Computed values

We ran vdW-DF-cx on Cs2 Cu1 F6 [Fm-3m, No. 225] (-3% strain applied along the [111] axis) (remark: doubtful) and found that its E(ε) − E(0) is 10.31 meV atom⁻¹ and its uniaxial tensile stress (negative in compression) is -0.629 GPa.
We ran PBE on Co1 Ni2 Ru1 [Cc, No. 9] (-1.2% strain applied along the [100] axis) and found that its a is 5.057 Å, its cell length b is 8.927 Å, its unit-cell edge length c is 4.810 Å, its volumetric mass density is 9.882 g/cc, its average nearest-neighbor distance ⟨dNN⟩ is 2.502 Å and its min. Co–1NN distance is 2.486 Å.
When TaNbN2 [P321] is calculated with PBEsol, the formation energy is -1.37 eV/atom.
When Al1 Cu2 Ga1 S4 [I-4, No. 82] (biaxially strained by +0.75% in the (001) plane) is calculated with PBE, the calculated VBM–CBM gap is 1.01 eV.
We ran PBEsol on Cd1 Mg1 S2 [R3m, No. 160] (biaxially strained by -2% in the (0001) plane) and found that its calculated VBM–CBM gap is 1.82 eV.
When Ti4ZnPbC2 [P-6m2] is calculated with PBE, the formation energy is -0.59 eV/atom.
We ran PET-MAD-S 1.6 (machine-learned potential) on Cd1 Se5 Zn4 [I-4m2, No. 119] and found that its volume per atom is 23.9 Å³/atom.
We ran PBEsol on Ba3In2O3Te3 [Imm2] and found that its calculated VBM–CBM gap is 0.00 eV.
When Br10 Cd1 Cs6 Zn1 [I-42m, No. 121] ((001) plane strained biaxially by +3%, remaining dimensions unchanged) is calculated with PBE, the E(ε) − E(0) is 3.443 meV atom⁻¹ and the avg. in-plane stress (+ = tension) is 0.462 GPa.
When Ag1 Au1 Cu1 Sn1 [F-43m, No. 216] is calculated with PET-OMat-S (machine-learned potential), the minimum optical phonon frequency ω_min at the Γ point (imaginary modes negative) is 78.34 cm-1.
We ran r2SCAN+rVV10 on Au1 Ni1 Sn2 [P-3m1, No. 164] and found that its D(E) averaged from about 0.2 eV below to about 0.2 eV above EF is 0.442 states/eV per atom and its mean magnitude of the group velocity on the Fermi surface is 7.575 10⁵ m/s.
We ran PET-MAD-S 1.6+D3(BJ) (machine-learned potential) on β-silicon(IV) bromide (-1.5% strain applied along the [001] axis) and found that its volume per atom is 33.0 Å³/atom. As measured, unstrained SiBr4 (P21/c) has a volume of 33.91 Å³/atom (147 K, diffraction).
We ran r2SCAN0 on spinel magnesium cobaltite (relaxed from Fd-3m) and found that its calculated VBM–CBM gap is 5.54 eV.
When a sheet of BiAsSe2Te (-2% biaxial strain in its plane) is calculated with HSE03, the calculated lowest direct bandgap is 1.545 eV.
When Al1 Ga3 N4 [Cm, No. 8] (constrained to the In3AlN4 lattice) is calculated with PBEsol, the calculated VBM–CBM gap is 0.80 eV. As measured, Al1 Ga3 N4 (alloy, P63mc) has a band gap of 3.95 eV (film, 106 nm, 300 K, spectroscopic ellipsometry).
When Cu3 Mn1 [Pmmm, No. 47] ((001) plane strained biaxially by +3%, remaining dimensions unchanged) is calculated with PBEsol, the net magnetization is 0.00 Bohr magnetons per atom.
When ZrSSe [P21/m] is calculated with LDA (remark: doubtful: it includes the strain energy of another functional's geometry), the formation energy is -1.51 eV/atom.
When In1 O7 V1 Y2 [Cm, No. 8] is calculated with SCAN (remark: doubtful), the average electron effective mass is 4.91 mₑ.
When a sheet of PbSnO2 (+2% uniaxial strain in its plane, at right angles to a shortest lattice vector, other dimensions held) is calculated with PBE, the E_vac − E_CBM is 2.26 eV.
We ran PET-OMat-S (machine-learned potential) on Ga2 N4 Sc1 Y1 [P2/m, No. 10] (constrained to the YScAl2N4 lattice) and found that its compression modulus is 232 GPa.
We ran r2SCAN on CsCl-type ScAg and found that its compression modulus is 89 GPa.
We ran PBE+U on Ga1 Mn1 O4 Rb1 [Imm2, No. 44] and found that its volume per atom is 18.4 Å³/atom.
We ran r2SCAN+rVV10 on Bi7AsSe4 [P3m1] (+1.5% shear strain between [1-100] and [0001]) and found that its calculated VBM–CBM gap is 0.00 eV.
When GaScO3 [R3c] is calculated with PBEsol, the minimum optical phonon frequency ω_min at the Γ point (imaginary modes negative) is 169.8 cm-1, the average ε∞ is 4.671, the mean long-wavelength refractive index is 2.161 and the linear birefringence (e-ray index minus o-ray index) is -0.052.
When nickel (Ni) is calculated with PBE, the Debye temperature from elastic constants is 485.4 K. In experiments on it, the Debye temperature is 390 K (fcc).
We ran r2SCAN on GeTiO4 [F-43m] (-4.5% biaxial strain in the (001) plane) and found that its volume per atom is 22.4 Å³/atom.
When AgNiMnO4 [Imma] is calculated with r2SCAN, the calculated Eg sampled on the k-grid (possibly larger than the full-zone gap, set to 0 when less than 0.1 eV) is 0.00 eV.
We ran PBEsol on Li3 Sb1 Te4 [Pm-3m, No. 221] and found that its volume per atom is 25.5 Å³/atom.
We ran PBE on MoWO6 [Amm2] (+1.6% biaxial strain in the (001) plane) (remark: doubtful) and found that its directional harmonic mean hole mass ⟨1/mh*⟩⁻¹ is 1.689 mₑ.
We ran LDA on Al2PAs [R3m] and found that its polycrystalline shear wave velocity is 3.752 km s⁻¹ and its Debye temperature from elastic constants is 449.4 K.
When Cd1 Li2 Pb1 [Fm-3m, No. 225] is calculated with revPBE, the minimum optical phonon frequency ω_min at the Γ point (imaginary modes negative) is 64.90 cm-1.
We ran PBEsol on rock-salt NbC [Fm-3m] and found that its D(E) averaged from about 0.2 eV below to about 0.2 eV above EF is 0.358 states/eV per atom and its mean magnitude of the group velocity on the Fermi surface is 8.206 10⁵ m/s.